First-principles data

HfLi2Sr2Se5 in C2/m
functional: DFT (r2SCAN)
remark: without LO-TO splitting
highest zone-center phonon: 415 cm-1

Pd5Ni in Cmmm
functional: EAM (force field)
shear modulus (Hill average): 52.07 GPa
Young's modulus (Hill average): 143.1 GPa
Poisson's ratio (Hill average): 0.374
longitudinal speed of sound in a polycrystal: 4.743 km/s
transverse speed of sound in a polycrystal: 2.130 km/s
elastic Debye temperature: 295.1 K

Au2Ba in P6/mmm
functional: optB88-vdW
remark: doubtful
mean Fermi velocity: 6.442 10⁵ m/s

Cu4TiAgPt4 in Pmmm, P = 10 GPa
functional: r2SCAN+rVV10
density of states within about 0.2 eV of the Fermi level: 0.465 states/eV per atom

zinc-blende ZnS in F-43m, ε_biax = +1% in the (110) plane
functional: DFT (r2SCAN)
volume: 19.8 Å³/atom
expt.: unstrained ZnS (F-43m): volume 19.09 Å³/atom (diffraction)

BiAu4In4Sb3 in P-43m
functional: DFT (r2SCAN)
remark: without LO-TO splitting
highest zone-center phonon: 134 cm-1

AlB5P5As in Pm, +2% uniaxial strain along [010]
functional: DFT (r2SCAN)
remark: without LO-TO splitting
highest zone-center phonon: 761 cm-1

AgTi2 in I4/mmm
functional: SevenNet-l3i5 (machine-learned potential)
lowest optical phonon at the zone centre (negative if imaginary): 106.2 cm⁻¹

VMgGe in P4/nmm
functional: hybrid DFT (HSE06)
volume: 16.5 Å³/atom

SrBaN2Cl in P-1
functional: r2SCAN+D3(BJ)-ATM
volume: 21.4 Å³/atom

B2NAs in R3m
functional: PET-OMat-S (machine-learned potential)
lowest optical phonon at the zone centre (negative if imaginary): 120.2 cm⁻¹

TiPdGe in F-43m, -0.75% biaxial strain in the (110) plane
functional: hybrid DFT (HSE06)
calculated smallest direct gap: 2.014 eV
energy relative to the unstrained cell: 1.516 meV/atom
mean in-plane stress, positive in tension: -2.040 GPa

K2Bi2O5 in P1
functional: DFT-LDA
calculated band gap: 1.80 eV

Hf2ZrC2 in Immm
functional: hybrid DFT (HSE06)
calculated band gap: 0.00 eV

ordered Cs1.5Rb0.5S in P-4m2, P = 1 GPa
functional: MS2
volume: 41.1 Å³/atom

Zn2HgMg2Se5 in I-4m2, P = 2 GPa
functional: PET-MAD-S 1.6+D3(BJ) (machine-learned potential)
volume: 24.2 Å³/atom

TaWMo2 in C2/m
functional: AM05
density of states within about 0.2 eV of the Fermi level: 0.404 states/eV per atom
mean Fermi velocity: 7.660 10⁵ m/s

rock-salt TaC, under +2.25% shear between [001] and [110]
functional: DFT-LDA
density of states within about 0.2 eV of the Fermi level: 0.309 states/eV per atom
mean Fermi velocity: 9.485 10⁵ m/s
Drude plasma energy (mean over directions): 8.332 eV
resistivity times mean free path, ρλ (mean over directions): 6.876 10⁻¹⁶ Ω m²
energy relative to the unstrained cell: 3.418 meV/atom
shear stress: 4.503 GPa
expt.: unstrained TaC (Fm-3m): plasma energy 7.9 eV (fit to optical phase data)

SnCuRh2 in Fm-3m, cell parameters taken from Rh2CuGe
functional: hybrid DFT (HSE06)
remark: without LO-TO splitting
highest zone-center phonon: 268 cm-1

ZnTa2O6 in P42/mnm, +1.5% uniaxial strain along [001]
functional: r2SCAN+D3(BJ)
calculated band gap: 3.37 eV
expt.: unstrained ZnTa2O6 (Pbcn): band gap 4.36 eV

GaAuZr in F-43m
functional: GW (G0W0 from r2SCAN)
calculated smallest direct gap: 1.096 eV

Al2In2N3Sb in Cm
functional: DFT (PBEsol)
lowest optical phonon at the zone centre (negative if imaginary): 47.57 cm⁻¹

Cu6Zn2N in P4/mmm
functional: SG4
density of states within about 0.2 eV of the Fermi level: 0.268 states/eV per atom

IrHfCa in P4/nmm
functional: DFT (PBEsol)
lowest optical phonon at the zone centre (negative if imaginary): 83.89 cm⁻¹

Zn2CdMg2O5 in I-4m2
functional: HISS
calculated band gap: 3.64 eV

TiAg4Te4 in I-42m, ε_biax = -4.5% in the (110) plane
functional: GAM
energy relative to the unstrained cell: 21.20 meV/atom
mean in-plane stress, positive in tension: -2.305 GPa

Mo2SSe2Te in R3m, ε_biax = -2.4% in the (0001) plane
functional: r2SCAN+D3(BJ)
remark: without LO-TO splitting
highest zone-center phonon: 442 cm-1

ZnAu2Y2La in I4mm
functional: DFT (PBEsol)
formation energy: -0.65 eV/atom

AlGaZn2La in Imm2
functional: MS2
calculated band gap: 0.00 eV

Co3ZrSc2 in P4/mmm
functional: HSEsol
density of states within about 0.4 eV of the Fermi level: 0.350 states/eV per atom
spin polarisation near the Fermi level: 24.20 %
largest spin moment on one atom: 1.470 μB

MnAuCsTe2 in Cmme
functional: DFT (PBEsol)
remark: not the ground state
volume: 33.0 Å³/atom

RbCoSe2 in I-4m2
functional: PBEsol+SOC
density of states within about 0.2 eV of the Fermi level: 0.911 states/eV per atom